Simulation summary

## H2 Mg7 O16 Si4 (space group C2, No. 5)
SCAN results
remark: in the model cell's axes, which needn't be the real crystal's
elastic stiffness constant C11: 274 GPa
elastic stiffness constant C12: 67.9 GPa
elastic stiffness constant C13: 93.1 GPa
elastic stiffness constant C33: 297 GPa
elastic stiffness constant C44: 96.3 GPa
elastic stiffness constant C66: 89.3 GPa

## inverse spinel MgIn₂S₄ (space group Imma, No. 74)
r²SCANh results
remark: in the model cell's axes, which needn't be the real crystal's
elastic stiffness constant C11: 133 GPa
elastic stiffness constant C12: 38.6 GPa
elastic stiffness constant C13: 66.2 GPa
elastic stiffness constant C33: 99.9 GPa
elastic stiffness constant C44: 43.4 GPa
elastic stiffness constant C66: 16.8 GPa

## B4 C1 (space group Cm, No. 8)
revTPSS results
remark: in the model cell's axes, which needn't be the real crystal's
elastic stiffness constant C11: 501 GPa
elastic stiffness constant C12: 106 GPa
elastic stiffness constant C13: 95.1 GPa
elastic stiffness constant C33: 558 GPa
elastic stiffness constant C44: 200 GPa
elastic stiffness constant C66: 187 GPa

## baryte (BaSO₄)
BLYP results
remark: from a calculation that gave no moduli
elastic stiffness constant C11: 75.6 GPa
elastic stiffness constant C12: 36.4 GPa
elastic stiffness constant C13: 32.8 GPa
elastic stiffness constant C33: 86.2 GPa
elastic stiffness constant C44: -3.3 GPa
elastic stiffness constant C66: 13.9 GPa

## Cs-I
rVV10 results
remark: from a calculation that gave no moduli
elastic stiffness constant C11: 2.7 GPa
elastic stiffness constant C12: 2.4 GPa
elastic stiffness constant C13: 2.4 GPa
elastic stiffness constant C33: 2.7 GPa
elastic stiffness constant C44: 1.7 GPa
elastic stiffness constant C66: 1.7 GPa
observed: C11 2.47 GPa (bcc), C12 2.06 GPa (cubic, single crystal, 78 K), C44 1.5 GPa (bcc, 298 K)

## SiB6 (space group Pm-3m)
rev-vdW-DF2 results
remark: from a calculation that gave no moduli
elastic stiffness constant C11: 406 GPa
elastic stiffness constant C12: 24.0 GPa
elastic stiffness constant C13: 24.0 GPa
elastic stiffness constant C33: 406 GPa
elastic stiffness constant C44: -8.4 GPa
elastic stiffness constant C66: -8.4 GPa

## Li1 N3 (space group C2/m, No. 12)
BLYP results
remark: from a calculation that gave no moduli
elastic stiffness constant C11: 45.1 GPa
elastic stiffness constant C12: 22.6 GPa
elastic stiffness constant C13: 9.6 GPa
elastic stiffness constant C33: 139 GPa
elastic stiffness constant C44: 1.7 GPa
elastic stiffness constant C66: 7.6 GPa

## Mn₅Si₃O₁₂ garnet
LDA results
remark: in the listed cell's axes, as a mean over any domains of the calculated C2/c structure
elastic stiffness constant C11: 235 GPa
elastic stiffness constant C12: 116 GPa
elastic stiffness constant C13: 116 GPa
elastic stiffness constant C33: 235 GPa
elastic stiffness constant C44: 44.9 GPa
elastic stiffness constant C66: 44.9 GPa

## rock-salt CrN (space group Fm-3m)
optB86b-vdW results
remark: in the listed cell's axes, as a mean over any domains of the calculated Pmmn structure
elastic stiffness constant C11: 576 GPa
elastic stiffness constant C12: 108 GPa
elastic stiffness constant C13: 108 GPa
elastic stiffness constant C33: 576 GPa
elastic stiffness constant C44: 120 GPa
elastic stiffness constant C66: 120 GPa
observed: CrN (Fm-3m): C11 540 GPa (film, X-ray diffraction strain analysis of a polycrystalline coating)

## In (space group I4/mmm, No. 139)
HSE06+D3 results
remark: in the listed cell's axes, as a mean over any domains of the calculated Fm-3m structure; from a calculation that gave no moduli
elastic stiffness constant C11: 59.3 GPa
elastic stiffness constant C12: 39.7 GPa
elastic stiffness constant C13: 51.2 GPa
elastic stiffness constant C33: 47.8 GPa
elastic stiffness constant C44: 9.8 GPa
elastic stiffness constant C66: -1.7 GPa
observed: C11 44.5 GPa (single crystal, 293 K), C12 39.5 GPa (single crystal, 293 K), C13 40.5 GPa (single crystal, 293 K), C33 44.9 GPa (tetragonal, single crystal), C44 6.55 GPa (single crystal, 293 K), C66 12.2 GPa (tetragonal, single crystal, 300 K, adiabatic)

## inverse spinel NiFe₂O₄ (space group Imma, No. 74)
PBE0 results
remark: in the model cell's axes, which needn't be the real crystal's
elastic stiffness constant C11: 327 GPa
elastic stiffness constant C12: 128 GPa
elastic stiffness constant C13: 153 GPa
elastic stiffness constant C33: 280 GPa
elastic stiffness constant C44: 89.0 GPa
elastic stiffness constant C66: 63.7 GPa

## C1 K1 N1 (space group Pmmn, No. 59)
vdW-DF-cx results
remark: in the model cell's axes, which needn't be the real crystal's
elastic stiffness constant C11: 25.4 GPa
elastic stiffness constant C12: 2.4 GPa
elastic stiffness constant C13: 18.0 GPa
elastic stiffness constant C33: 38.1 GPa
elastic stiffness constant C44: 2.5 GPa
elastic stiffness constant C66: 4.1 GPa